Calculated properties

When a (100) slab of TaNbN2 (space group Imm2, #44) (8.9 Å film) is calculated with DFT-PBE, the density of states within about 0.2 eV of the Fermi level is 0.540 states/eV per atom.
We ran DFT-PBEsol on Cu3SbSe4 (space group Fmm2, #42) and found that its density of states within about 0.4 eV of the Fermi level is 0.381 states/eV per atom.
When the (11-20) surface of GaAlN2 (space group P3m1) (6.3 Å film) is calculated with HSE06@PBE, the calculated band gap is 3.53 eV.
When Hf4CN3 (space group Cmmm) is calculated with PBE+SOC, the density of states within about 0.4 eV of the Fermi level is 0.264 states/eV per atom.
When a 2D sheet of HfSTe (space group P3m1, #156) (3 layers) is calculated with vdW-DF-C09, the density of states within about 0.2 eV of the Fermi level is 0.215 states/eV per atom.
When boron-site germanium (Ge_B) in ScBSe3 (space group I-4m2, #119) (under -1.5% of biaxial strain in the (001) plane (on the ordered crystal's own axes), 1 in 5) is calculated with SevenNet-0 (machine-learned potential), the substitution energy is -1.22 eV.
When WMoTe4 (space group Pmma) is calculated with vdW-DF2, the calculated smallest direct gap is 0.736 eV.
When Sn2Ge3Si3 (space group Cm) is calculated with PET-OMat-S (machine-learned potential), the bulk modulus is 55 GPa.
We ran revPBE+D3(BJ) on AlInPO5 (space group P1) (remark: doubtful: it includes the strain energy of another functional's geometry) and found that its energy of mixing from In2PO5 and Al2PO5 in the P-1 structure is -22.67 meV/atom.
When SnPtS3Se (space group Pm, #6) is calculated with PET-OMAD-S+D3(BJ) (machine-learned potential), the shear modulus (Hill average) is 32.41 GPa, the Young's modulus (Hill average) is 82.39 GPa and the Poisson's ratio (Hill average) is 0.271.
We ran RPBE on a (010) slab of Ni2PAs (space group C2/m, #12) (8.7 Å film) (remark: doubtful: it includes the strain energy of another functional's geometry) and found that its surface energy is 0.89 J/m².
When silicon-site aluminum (Al_Si) (site 1 of 5) in GeSi5N8 (space group Pm, #6) (20% Al) is calculated with DFT-HSE06 (remark: doubtful), the net spin moment of the cell is 0.002 μB and the largest spin moment on one atom is 0.262 μB.
When a 2D sheet of 1T-tin diselenide (4 layers) is calculated with DFT (LDA), the electron affinity is 5.64 eV. Experiment gives SnSe2 (P-3m1) an electron affinity of 5.18 eV (n-type).
We ran DFT-HSE06 on the (100) surface of HfZrSe4 (space group I-4m2) (5.3 Å film) and found that its calculated band gap is 1.60 eV.
We ran DFT-PBEsol on a (11-20) slab of rhombohedral perovskite BiAlO3 (8.1 Å film) and found that its ionization potential is 5.25 eV.
We ran DFT-PBEsol on the (001) surface of Mg2ZnSi2 (space group P2/c) (10.0 Å film) and found that its mean distance to the nearest neighbour is 2.565 Å, its distance between the film's outermost nuclei is 9.058 Å and its shortest distance between two atoms is 2.394 Å.
We ran DFT-r2SCAN on a neutral Ti vacancy in TiMoN2 (space group Pmm2) (32-atom cell, from the pure elements) and found that its defect formation energy is 5.32 eV.
When HfTaN2 (space group P-6m2, #187) is calculated with DFT-PBE, the volume is 11.2 Å³ per atom.
We ran DFT-PBE on MoGeSi (space group I4mm) and found that its lattice constant a is 3.277 Å and its lattice constant c is 8.086 Å.
We ran DFT-PBE on a (0001) slab of Ni3Sn (space group P63/mmc, #194) (4.2 Å film) (remark: doubtful: it includes the strain energy of another functional's geometry) and found that its surface energy is 1.25 J/m².
We ran DFT-r2SCAN on CsKAgGaF6 (space group F-43m, #216) (remark: doubtful: it includes the strain energy of another functional's geometry) and found that its energy of formation is -2.66 eV per atom.
When a (11-20) slab of Ga5P2As3 (space group R3m, #160) (7.9 Å film) is calculated with DFT-PBEsol, the calculated smallest direct gap is 1.479 eV. In experiments on bulk GaAs0.6P0.4 (alloy, F-43m), the band gap is 1.91 eV (300 K).
When a (010) slab of CdHg4Se4Te (space group Imm2, #44) (9.0 Å film) is calculated with PBE+D3(BJ) (remark: doubtful: it includes the strain energy of another functional's geometry), the surface energy is 0.31 J/m².
We ran MACE-MPA-0+D3(BJ) (machine-learned potential) on Ti4Co4SbAs3 (space group P-43m) and found that its volume is 15.1 Å³ per atom.